Calculated properties

In2AsBi (P-4m2) was studied in r²SCAN, where its formation energy from the elements equals 0.04 eV per atom. zincblende CdS (F-43m) (uniaxially strained by -1.5% along [001]) was studied in PBEsol, where its E_strain equals 0.491 meV atom⁻¹ and its uniaxial stress (+ tensile, − compressive) equals -0.392 GPa. Mn3FePd3Ni (Imm2) (uniaxially strained by -1.5% along [100]) was studied in r²SCAN (remark: not the ground state), where its N(E) within ~0.2 eV of EF equals 0.480 states/eV per atom, its near-EF spin polarization equals -40.62 % and its highest spin moment of any atom equals 3.922 μB. Within PBEsol, MgCuPCl (I-4m2) is found to have a N(E) within ~0.2 eV of EF of 0.465 states/eV per atom. Within PBEsol, CeCrAsS (P4/nmm) is found to have a ρ_calc of 6.512 g/cc, a mean nearest-neighbor separation of 2.614 Å, a unit-cell parameter a of 4.136 Å, a c-axis lattice parameter of 8.916 Å and an avg. NN distance at the Ce site (4 neighbors) of 2.713 Å. In the lab, PtMn (P4/mmm) shows a volume of 14.66 Å³/atom (diffraction). B2 PtMn (Pm-3m) was studied in SevenNet-l3i5 (machine-learned potential) (remark: not the ground state), where its mean atomic volume equals 15.3 Å^3/atom. MgCd2Te3 (P3m1) (biaxially strained by +2% in the (0001) plane) was studied in PBEsol, where its mean atomic volume equals 34.7 Å^3/atom. Sc2Ti2O7 (C2/m) was studied in LDA+U, where its mean atomic volume equals 12.9 Å^3/atom. Within rSCAN, CaLa2FeO6 (R-3) is found to have a highest spin moment of any atom of 3.389 μB. Sn2GeSiO8 (C2) (-1% biaxial strain in the (001) plane) was studied in PBE, where its me* equals 0.48 mₑ. Pt3Al (Pm-3m) (+3% uniaxial strain along [110]) was studied in EAM (force field), where its E_strain equals 6.360 meV atom⁻¹ and its uniaxial stress (+ tensile, − compressive) equals 4.152 GPa. Experiment gives Hf2SSe3 (alloy, P-3m1) a band gap of 1.35 eV (300 K, optical absorption edge). Hf2SSe3 (C2) was studied in HSE06@PBE, where its calculated electronic band gap equals 2.57 eV. BAl2AsSb2 (P3m1) was studied in PBE, where its formation energy from the elements equals 0.04 eV per atom. Within LDA, AlBAs2 (P-6m2) is found to have a mean atomic volume of 21.0 Å^3/atom. CoPd2NiGe4 (Pm) was studied in LDA, where its lowest optical phonon frequency at Γ (imaginary shown as negative) equals 89.61 1/cm. LaTiNS2 (I2_12_12_1) was studied in MACE-MPA-0 (machine-learned potential), where its mean atomic volume equals 18.2 Å^3/atom. Mo3ReS5Se3 (P3m1) (biaxially strained by +0.8% in the (0001) plane) was studied in PBE+D3(BJ), where its unit-cell parameter a equals 3.237 Å, its c-axis lattice parameter equals 24.31 Å, its ρ_calc equals 6.558 g/cc, its mean nearest-neighbor separation equals 2.435 Å, its shortest bond length from S to its first coordination sphere equals 2.389 Å and its longest center-to-vertex distance in the S coordination polyhedron equals 2.410 Å. Within PBE, PtSnMoS6 (P3m1) is found to have a N(E) within ~0.2 eV of EF of 0.170 states/eV per atom. Within PBE+U, NiHfO3 (R-3) (nonmagnetic calculation) (remark: doubtful: it includes the strain energy of another functional's geometry) is found to have an E − E(FM start) of 3374 meV per Ni atom. Within LDA, Fe3Pt2Ni5 (C2/m) (+4.5% biaxial strain in the (001) plane) is found to have a N(E) within ~0.2 eV of EF of 1.264 states/eV per atom, a near-EF spin polarization of -67.32 % and a highest spin moment of any atom of 2.892 μB. CrPCl (P-6m2) (at 6 GPa) was studied in rev-vdW-DF2, where its mean atomic volume equals 17.5 Å^3/atom. Within MEAM (force field), Ti3Ni3Al2 (Pm) (biaxially strained by -1% in the (001) plane) is found to have a mean atomic volume of 13.7 Å^3/atom. Within PET-MAD-S 1.6 (machine-learned potential), NbSi3C4 (P3m1) is found to have an elastic stiffness constant C44 of 83.51 GPa, a Poisson's ratio (Hill) of 0.250, an aggregate compressional wave velocity VP of 9.484 km s⁻¹, a vt (polycrystal) of 5.476 km s⁻¹ and a θD from elastic constants of 806.9 K. Within PBE+U, Na3VS2O9 (P2_1/m) is found to have a net magnetic moment μ of 0.13 μB/atom. Experimentally, Zr3Ni3Sb4 (I-43d) has a volume of 18.60 Å³/atom (295 K, diffraction). Within PBE, Zr3Ni3Sb4 (I-43d) is found to have a mean atomic volume of 19.0 Å^3/atom. Within WC, PbCdS2 (Pmn21) is found to have a mean atomic volume of 23.6 Å^3/atom. Within PBEsol, AlTaO4 (Cm) (keeping the VTaO4 lattice) (remark: doubtful) is found to have a me* of 2.34 mₑ. Within MACE-MPA-0 (machine-learned potential), Y2MnCoO6 (P-6m2) (remark: not the ground state) is found to have a mean atomic volume of 12.9 Å^3/atom. Within LDA, Zr4AgCu (C2/m) (biaxially strained by +2.25% in the (010) plane) is found to have a calculated electronic band gap of 0.00 eV. HfZrGe2O8 (C222) was studied in r²SCAN, where its me* equals 0.55 mₑ. PtPb4C4Sn (P3m1) was studied in AM05, where its N(E) within ~0.2 eV of EF equals 0.471 states/eV per atom. Within PBEsol, CsNbWO6 (Imma) is found to have a longest center-to-vertex distance in the Cs coordination polyhedron of 3.764 Å.